Computed values

compound, symmetry, system, functional, remark, result, measured
cubic perovskite CsCdBr3, Pm-3m, -, r2SCAN meta-GGA, doubtful, hole mass (harmonic mean over directions) 1.297 m_e, -
delafossite CuYO2, No. 166, -, HSE06 hybrid DFT, -, calculated band gap 3.97 eV, CuYO2 (phase not stated): optical gap = 3.5 eV
rammelsbergite (NiAs2), -, -, DFT (PBEsol), -, lattice constant a 4.728 Å; lattice constant b 5.753 Å; lattice constant c 3.527 Å; density 7.219 g/cm³; mean distance to the nearest neighbour 2.329 Å; shortest distance between two atoms 2.329 Å, "a = 4.758, b = 5.795, c = 3.544 Å (diffraction, on the paper's own axes), density = 7.091 g/cm³ (rammelsbergite, calculated from cell, X-ray)"
Hf3SSe3Te2, No. 8, "2D form, 1 layer", DFT-LDA, -, density of states within about 0.2 eV of the Fermi level 0.163 states/eV per atom, -
3C-SiC, No. 216, "(110)-oriented surface, 4.6 Å film, hydrogen-capped", DFT (PBEsol), -, electron affinity 2.68 eV, -
Sc3Y2N5, -, "(100) surface slab, about 10 Å thick ({211} on the underlying cubic axes), with Lu for the outermost Y", DFT (PBEsol), -, electron affinity 3.16 eV, -
ZnSiCS, No. 160, "(11-20)-oriented surface, 6.6 Å film", DFT (PBEsol), -, ionization energy 5.02 eV, -
LiNiO2, C2/m, "(100) surface, 4.8 Å film", PET-OMat-S (machine-learned potential), -, surface energy 1.12 J/m2, -
I-WCu2S4, -, "2D form, 2 layers", r²SCAN+rVV10, -, calculated smallest direct gap 2.120 eV, -
SnRb2F6, No. 164, "(10-10)-oriented surface, 5.4 Å film", HSE06@PBE, -, calculated smallest direct gap 7.608 eV, -
GeSi5, No. 10, -, GFN1-xTB (tight binding), -, volume 22.3 Å³/atom, -
InSc5N6, No. 10, "neutral vacancy on the Sc sublattice (site 2 of 3), 24-atom cell, from the pure elements", DFT (PBE), doubtful, formation energy 9.25 eV, -
HfSiO4, No. 65, "(010)-oriented surface, 6.6 Å film", DFT (PBEsol), -, ionization energy 7.32 eV, -
Zn2Cd4TeS5, No. 5, -, DFT-LDA, -, formation energy -0.65 eV/atom, -
cubic perovskite SrSiO3, -, -, HSE06@PBE, -, calculated widest gap near the Fermi level 4.754 eV; calculated gap between filled and empty levels 4.754 eV, -
ordered CdSe0.5Te0.5, No. 160, "neutral vacancy on the Te sublattice, under -1.2% of biaxial strain in the (0001) plane ({111} on the underlying cubic axes), 28-atom cell, from the pure elements", AM05, doubtful: it includes the strain energy of another functional's geometry, formation energy 2.24 eV, -